InAl5As3Sb3 in P3m1, trigonal
functional: DFT-LDA
computed band gap Eg: 0.39 eV

AgGaSe2O8 in C2/m, monoclinic, uniaxial [001] strain of +2.4%
functional: r2SCAN meta-GGA
remark: doubtful
orientationally averaged effective hole mass (harmonic average): 4.322 m_e

Hf3Co4Ge4 in Immm, orthorhombic
functional: SevenNet-l3i5 (machine-learned potential)
ΔEf: -0.61 eV per atom

Cd3HgZn4S8 in R3m
functional: WC
remark: doubtful: it includes the strain energy of another functional's geometry
ΔEf: -0.62 eV per atom

MoCr5AlGa in Pmm2, orthorhombic, biaxially strained by +2.4% in the (001) plane
functional: r2SCAN meta-GGA
density of states within about 0.2 eV of the Fermi energy: 0.634 states/eV per atom
strain energy Es: 18.88 meV per atom
average in-plane stress (tensile positive): 9.810 GPa

LuSiO in R-3m, +3.38% shear strain between [11-20] and [1-100]
functional: r2SCAN-L
orientationally averaged effective hole mass (harmonic average): 0.607 m_e

SnCu2Zn3O6 in P31m, trigonal
functional: MACE-MPA-0 (machine-learned potential)
cell volume per atom: 13.1 Å3/atom

HfInS2 in R-3m, rhombohedral
functional: r2SCAN meta-GGA
calculated density: 6.056 g/cc
average nearest-neighbor distance: 2.649 Å
a-axis length: 3.553 Å
unit-cell parameter c: 26.89 Å
average nearest-neighbor distance at the 3-coordinate S site: 2.534 Å

TiSnTaSe6 in P3m1, trigonal
functional: PET-OMat-S (machine-learned potential)
remark: doubtful: it includes the strain energy of another functional's geometry
ΔEf: -0.70 eV per atom

UMn2Ge2 in I4/mmm, tetragonal, biaxially strained by +3.6% in the (001) plane
functional: DFT (PBEsol)
a-axis length: 3.996 Å
unit-cell parameter c: 10.21 Å
calculated density: 10.05 g/cc
average nearest-neighbor distance: 2.534 Å
minimum first-shell distance around Mn: 2.397 Å
d_max from Mn to its first coordination shell: 2.397 Å
experimental value: unstrained UMn2Ge2 (I4/mmm): a = 3.989, c = 10.76 Å (diffraction)

SbS2 in C2/m, +3% biaxial strain in the (001) plane, other dimensions held
functional: r2SCAN+D3(BJ)
orientationally averaged effective hole mass (harmonic average): 0.500 m_e
strain energy Es: 14.90 meV per atom
average in-plane stress (tensile positive): 3.223 GPa

BiAs2PSe2Te4 in Pm
functional: rev-vdW-DF2
cell volume per atom: 27.6 Å3/atom

PtCdIn in P4/nmm, tetragonal
functional: PET-OMat-S (machine-learned potential)
bulk modulus K: 83 GPa

YTiF6 in Fm-3m, +1% biaxial strain in the (110) plane
functional: r2SCAN meta-GGA
magnetization M: 0.12 μB per atom

Ta3B2 in P4/mbm, -4.5% biaxial strain in the (110) plane
functional: HSE06 hybrid DFT
computed band gap Eg: 0.00 eV

NaAu3ZrTe4 in P-42m
functional: r2SCAN meta-GGA
energy per atom referenced to the P-43m atomic arrangement: 124.6 meV per atom